Simulation summary

Ba2SbVO6 [Fm-3m, no. 225]
functional: PBEsol
mean atomic volume: 13 A^3/atom

Na2HCl [R-3m, no. 166], -1% biaxial strain in the (10-10) plane
functional: PBE
strain energy: 0.562 meV/atom
direction-averaged in-plane stress σip (positive for tension): -0.413 GPa

RuCoAl2 [P4/mmm]
functional: PET-OMat-S (machine-learned potential)
C44: 120.9 GPa
νH: 0.262
longitudinal sound velocity vl (polycrystalline): 6.715 km/s
transverse acoustic velocity vT in polycrystalline form: 3.813 km/s
Debye temperature from elastic wave velocities: 541.6 K

LiAgTa2O6 [R3]
functional: PBEsol
heat of formation: -2.4 eV/atom

Mn4O3S3 [R32, no. 155], +3% biaxial strain in the (0001) plane, other dimensions held
functional: HSEsol
net spin moment: 0.0 μB per atom

ordered PbSe0.5Te0.5 [P4/mmm, no. 123], -0.75% uniaxial strain along [110]
functional: PET-OMAD-S (machine-learned potential)
mean atomic volume: 31 A^3/atom

MnFeNi [P3m1, no. 156], -2.25% uniaxial strain along [0001], other dimensions held
functional: PBEsol
DOS within ~0.2 eV of EF: 1.230 states/eV per atom
mean magnitude of the group velocity on the Fermi surface: 2.883 10⁵ m/s
strain energy: 10.05 meV/atom
uniaxial stress (tension positive): -13.77 GPa

Hf3Zr2TiN6 [Cm, no. 8], +1% uniaxial strain along [100]
functional: RPBE
DOS within ~0.4 eV of EF: 0.347 states/eV per atom

NaLaTa2O7 [P4/mmm, no. 123]
functional: SevenNet-l3i5 (machine-learned potential)
heat of formation: -2.9 eV/atom

ordered In0.5Ga0.5Te [P-6m2, no. 187]
functional: GW (G0W0@PBE)
remark: doubtful: the step to a band edge, which was taken from another method's bands, may not hold here
theoretical Eg: 0.8 eV

marcasite-type ruthenium diantimonide [Pnnm, no. 58], -2.4% biaxial strain in the (001) plane
functional: LDA
theoretical Eg: 0.0 eV
expt.: unstrained RuSb2 (Pnnm): band gap 0.33 eV (electrical transport)

PbSnNSb [P3m1]
functional: PET-OMat-S (machine-learned potential)
wavenumber of the lowest-lying optical phonon at the Brillouin zone centre (negative if imaginary): 19.27 cm^-1

H2CdO2 [Cm, no. 8]
functional: PBEsol
unit-cell parameter a: 6.569 Å
lattice parameter b: 10.05 Å
unit-cell parameter c: 3.431 Å
calculated density: 4.955 g/cm³
⟨dNN⟩: 1.244 Å
lattice parameter β (conventional cell): 120.0 degrees
expt.: b = 10.223 Å (X-ray diffraction, on the paper's own axes), density 4.81 g/cm³ (γ, monoclinic Im, powder, directly measured density, not X-ray)

ordered Na0.5Li0.5C [C2/c, no. 15], -0.75% biaxial strain in the (001) plane
functional: PBE0@PBE
theoretical direct gap Eg,dir: 5.563 eV

ordered Ta0.5Nb0.5N [Cm, no. 8], +2.4% uniaxial strain along [001]
functional: PBEsol
DOS within ~0.4 eV of EF: 0.135 states/eV per atom
strain energy: 8.624 meV/atom
uniaxial stress (tension positive): 10.19 GPa

2H-tungsten(IV) selenide, -1% biaxial strain in the (0001) plane
functional: LDA
theoretical direct gap Eg,dir: 1.720 eV
expt.: WSe2 (P63/mmc): smallest direct gap 1.69 eV (as the energy of the A exciton, extrapolated to 0 K, by reflectance contrast spectroscopy, on a flake 20 nm thick)

ordered GaTe0.5Se0.5, two-dimensional (2D) nanosheet, +4.5% uniaxial strain along a shortest lattice vector
functional: PET-OMat-S+D3(BJ) (machine-learned potential)
strain energy: 11.80 meV/atom
σ2D (uniaxial, tensile positive): 2.378 N/m

Cu6InBi [Pmm2, no. 25], +3.6% biaxial strain in the (001) plane
functional: PBEsol
DOS within ~0.2 eV of EF: 0.300 states/eV per atom

TiTaSi4 [F222, no. 22]
functional: PBEsol
heat of formation: -0.6 eV/atom

copper
functional: EAM (force field)
mean atomic volume: 12 A^3/atom
expt.: volume 11.58 Å³/atom (diffraction)

Y6Cr2PtAu9 [R-3, no. 148]
functional: PBE
heat of formation: -0.7 eV/atom

Nb2Se5 [Pmm2, no. 25]
functional: PBEsol
calculated density: 5.396 g/cm³
⟨dNN⟩: 2.455 Å
unit-cell parameter a: 4.862 Å
lattice parameter b: 9.288 Å
unit-cell parameter c: 7.915 Å
average Se-site bond length (first coordination sphere): 2.513 Å

Au2Al2Se3Te [C2, no. 5]
functional: PET-MAD-S 1.6+D3(BJ) (machine-learned potential)
mean atomic volume: 25 A^3/atom

indium mononitride [F-43m, no. 216]
functional: PBEsol
mean atomic volume: 16 A^3/atom
expt.: InN (P63mc): volume 15.39 Å³/atom (diffraction)

BC8 germanium, -3% biaxial strain in the (111) plane, other dimensions held
functional: r²SCAN
DOS within ~0.2 eV of EF: 0.153 states/eV per atom

ordered Sn0.125Si0.375Ge0.5 [P-4m2, no. 115], +0.8% uniaxial strain along [001]
functional: r²SCAN
wavenumber of the lowest-lying optical phonon at the Brillouin zone centre (negative if imaginary): 62.61 cm^-1

YSc2InN4 [P2/m], -0.5% uniaxial strain along [001]
functional: PBE
wavenumber of the lowest-lying optical phonon at the Brillouin zone centre (negative if imaginary): 108.4 cm^-1

ordered Hf0.5Zr0.5S2 [P-3m1, no. 164]
functional: LDA
mean atomic volume: 21 A^3/atom

hexagonal WO3 [P6/mmm]
functional: r²SCAN
Debye temperature from elastic wave velocities: 582.6 K
expt.: WO3 (phase not stated): Debye temperature 380 K (1 to 55 K, calorimetric, heat capacity)

InB2AlP4 [Amm2, no. 38], +2% uniaxial strain along [001]
functional: PET-MAD-S 1.6+D3(BJ) (machine-learned potential)
wavenumber of the lowest-lying optical phonon at the Brillouin zone centre (negative if imaginary): 68.37 cm^-1

HgSiN2 [Pna21], at 2.5 GPa
functional: PBE
calculated density: 8.632 g/cm³
⟨dNN⟩: 1.887 Å
minimum distance from Hg to any other atom: 2.300 Å

InGaPSb [Pmm2, no. 25]
functional: PET-MAD-S 1.6 (machine-learned potential)
G_Hill: 29.82 GPa
Hill-averaged Young's modulus: 75.84 GPa
νH: 0.272
empirically predicted hardness HV: 4.503 GPa
longitudinal sound velocity vl (polycrystalline): 4.292 km/s
transverse acoustic velocity vT in polycrystalline form: 2.404 km/s